crystal & space group & system & theory & average volume per atom [Å3/atom] & experiment \\
\hline
NbLaO$_4$ & #88 & at 9 GPa & PET-MAD-S 1.6 (machine-learned potential) & 13.1 & NbLaO4 (C2/c) at ambient pressure: volume = 13.95 Å³/atom (diffraction) \\
Sn$_3$C$_5$ & #215 & - & DFT (PBE) & 13.2 & - \\
ScPb2TaO6 & Amm2 & - & MACE-MPA-0 (machine-learned potential) & 14.3 & - \\
Al$_2$NP & #160 & - & DFT-LDA & 14.6 & - \\